DFT results

GGA-PBE gives ordered TaAs0.5P0.5 (Imm2, No. 44) (uniaxial strain ε = +1.5% along [010]) (remark: without LO-TO splitting) a highest Γ-point phonon frequency of 376 cm-1.
PET-OMat-S (machine-learned potential) gives MoO9S2 (Cmmm, No. 65) (remark: without LO-TO splitting) a highest Γ-point phonon frequency of 858 cm-1.
GGA-PBE predicts that BST50 (P4/mmm, No. 123) (+1.5% [001] uniaxial strain, lateral dimensions fixed) (remark: without LO-TO splitting) has a highest Γ-point phonon frequency of 644 cm-1.
revPBE gives B2 ruthenium aluminide (Pm-3m, No. 221) (using the RuGa cell parameters) (remark: without LO-TO splitting) a highest Γ-point phonon frequency of 275 cm-1.
MACE-MPA-0 (machine-learned potential) gives YAlO3 (R32) (remark: without LO-TO splitting) a highest Γ-point phonon frequency of 676 cm-1.
r²SCAN gives hcp silver (P63/mmc, No. 194) ((0001) in-plane biaxial strain of -3.6%) (remark: without LO-TO splitting) a highest Γ-point phonon frequency of 161 cm-1.
GGA-PBEsol gives Al2Si2Sr (P-3m1, No. 164) (remark: without LO-TO splitting) a highest Γ-point phonon frequency of 368 cm-1.
MACE-MPA-0+D3(BJ) (machine-learned potential) gives gold(I) iodide (P63mc, No. 186) (remark: without LO-TO splitting) a highest Γ-point phonon frequency of 112 cm-1.
PET-MAD-S 1.6 (machine-learned potential) gives ZrTi2N3 (I4/mmm) (+2% biaxial strain in the (001) plane) (remark: without LO-TO splitting) a highest Γ-point phonon frequency of 581 cm-1.
PET-OMat-S+D3(BJ) (machine-learned potential) gives arsenic triselenide (C2/m, No. 12) ((100) in-plane biaxial strain of -2%) (remark: without LO-TO splitting) a highest Γ-point phonon frequency of 250 cm-1.
GGA-PBE gives Mg2SnSiO6 (R3) (on the lattice of Mg2GeSiO6) (remark: without LO-TO splitting) a highest Γ-point phonon frequency of 738 cm-1.
PW91 predicts that a two-dimensional (2D) nanosheet of antimony trisulfide (remark: without LO-TO splitting) has a highest Γ-point phonon frequency of 279 cm-1.
PET-OMat-S (machine-learned potential) predicts that LiMgP (P4/nmm) (remark: without LO-TO splitting) has a highest Γ-point phonon frequency of 446 cm-1.
PBE+D3(BJ) gives zirconium tetrachloride (P2/c, No. 13) (uniaxial strain ε = -3% along [010]) (remark: without LO-TO splitting) a highest Γ-point phonon frequency of 396 cm-1.
GGA-PBE gives CaHfO2S (P4/mmm, No. 123) (pressurized to 9 GPa) (remark: without LO-TO splitting) a highest Γ-point phonon frequency of 613 cm-1.
GGA-PBEsol gives hexagonal yttrium disilicide (+3% biaxial (0001) strain at constant perpendicular cell length) (remark: without LO-TO splitting) a highest Γ-point phonon frequency of 348 cm-1.
SevenNet-l3i5 (machine-learned potential) gives La2ScTiO6 (P4/mmm) (remark: without LO-TO splitting) a highest Γ-point phonon frequency of 662 cm-1.
r2SCAN+D4 gives ordered CdS0.5Se0.5 (P4/mmm, No. 123) (uniaxial strain ε = -1.6% along [001]) (remark: without LO-TO splitting) a highest Γ-point phonon frequency of 227 cm-1.
r2SCAN+SOC predicts that half-Heusler yttrium platinum antimonide ((001) in-plane biaxial strain of -1%) (remark: without LO-TO splitting) has a highest Γ-point phonon frequency of 192 cm-1.
GGA-PBE predicts that YZr (P-6m2) (remark: without LO-TO splitting) has a highest Γ-point phonon frequency of 134 cm-1.
GGA-PBEsol predicts that GaRu3 (Fm-3m, No. 225) (remark: without LO-TO splitting) has a highest Γ-point phonon frequency of 213 cm-1.
MACE-MPA-0 (machine-learned potential) gives GaN4Sc2Y (C2/m, No. 12) (remark: without LO-TO splitting) a highest Γ-point phonon frequency of 679 cm-1.
GGA-PBEsol gives GaAl3N4 (Pm) (-2% biaxial strain in the (010) plane) (remark: without LO-TO splitting) a highest Γ-point phonon frequency of 746 cm-1.
As measured, LaB6 (Pm-3m) has a highest zone-centre phonon of 1262 cm⁻¹ (single crystal, A1g mode, highest of the Raman-active modes, Raman scattering). PET-OMat-S (machine-learned potential) gives LaB6 (Pm-3m) (remark: without LO-TO splitting) a highest Γ-point phonon frequency of 1263 cm-1.
MACE-MPA-0 (machine-learned potential) gives ordered Mo0.5W0.5Sb (P-3m1, No. 164) (remark: without LO-TO splitting) a highest Γ-point phonon frequency of 99 cm-1.
PET-OMat-S (machine-learned potential) predicts that NiCuGe2 (Pnnm) (remark: without LO-TO splitting) has a highest Γ-point phonon frequency of 299 cm-1.
PET-OMAD-S (machine-learned potential) gives GaAlO3 (R32) (at 7.5 GPa) (remark: without LO-TO splitting) a highest Γ-point phonon frequency of 727 cm-1.
When GaSe0.5S0.5 (alloy, layered hexagonal, P63/mmc) is measured, the highest zone-centre phonon is 340 cm⁻¹ (Raman spectroscopy). PBE+D3(BJ) predicts that ordered GaSe0.5S0.5 (P-6m2, No. 187) (remark: doubtful; without LO-TO splitting) has a highest Γ-point phonon frequency of 342 cm-1.
r²SCAN gives cubic strontium molybdate(IV) (Pm-3m, No. 221) (remark: without LO-TO splitting) a highest Γ-point phonon frequency of 628 cm-1.
r2SCAN+D3(BJ) gives ordered Sn0.5Si0.5O2 (Cmmm, No. 65) (remark: without LO-TO splitting) a highest Γ-point phonon frequency of 867 cm-1.
Measurements on unstrained TiO2 (anatase, I41/amd) find a highest zone-centre phonon of 639 cm⁻¹ (powder, Raman). GFN1-xTB (tight binding) predicts that anatase titanium dioxide (I41/amd, No. 141) (-3% biaxial (110) strain at constant perpendicular cell length) (remark: without LO-TO splitting) has a highest Γ-point phonon frequency of 617 cm-1.
r²SCAN gives hcp Co (P63/mmc) (remark: without LO-TO splitting) a highest Γ-point phonon frequency of 118 cm-1.